Calculated properties

NaMnGe2O6 (space group C2/c, no. 15) | r²SCAN+rVV10 | largest site-resolved magnetic moment 3.28 μ_B | magnetisation μ_0M 0.41 T | energetic preference for ferromagnetism over the lowest-lying alternative ordering 2 meV per magnetic atom; vs experiment: ordered moment = 1.92 μB (for Mn, 3 K, neutron powder diffraction)
BaPbZrO4 (space group Cm, no. 8) | HSE06 | enthalpy of formation -2.62 eV atom⁻¹
KAg2AsO4 (space group I-42m, no. 121) | PBE | volume per atom 16.1 A^3/atom; vs experiment: volume = 15.42 Å³/atom (293 K, diffraction)
AlSbO3 (space group R3m, no. 160) | r²SCAN+rVV10 | enthalpy of formation -2.30 eV atom⁻¹
witherite (barium carbonate) (space group Pnma, no. 62) | PBE | enthalpy of formation -2.27 eV atom⁻¹; vs experiment: formation enthalpy = -1216.3 kJ/mol (witherite, 298 K)
Ta3C2N (space group P-3m1) | r²SCAN | volume per atom 11.0 A^3/atom
Ta3W2B4C3 (space group P-6m2, no. 187) | r²SCAN | volume per atom 9.8 A^3/atom
NaCr2O4 (space group C2/m) | PBE | largest site-resolved magnetic moment 1.96 μ_B | magnetisation μ_0M 0.00 T | abs(P(E_F)) 0.0 % | energetic preference for ferromagnetism over the lowest-lying alternative ordering -9 meV per magnetic atom
copper cobalt tin selenide (Cu2CoSnSe4) (space group I-42m, no. 121) | PBE | largest site-resolved magnetic moment 1.95 μ_B | magnetisation μ_0M 0.00 T | abs(P(E_F)) 0.0 % | energetic preference for ferromagnetism over the lowest-lying alternative ordering -41 meV per magnetic atom
NaAs (space group P212121) | HSEsol | calculated band gap E_g 1.14 eV
Sr2HgF6 (space group P-62m, no. 189) | r²SCAN+rVV10 | net spin moment 0.00 μB/atom
Li5CrMn3Sb4 (space group Cm, no. 8) | r²SCAN | volume per atom 20.8 A^3/atom
Ta2VCAs (space group Cmcm, no. 63) | r²SCAN | volume per atom 13.8 A^3/atom
CoVO3 (space group P-1) | r²SCAN+U | volume per atom 10.1 A^3/atom
Fe3O2F5 (space group C2221) | r²SCAN+U | net spin moment 0.00 μB/atom
Na2Tl2SI2 (space group I4/mmm, no. 139) | r²SCAN+rVV10 | calculated minimum direct band gap 2.71 eV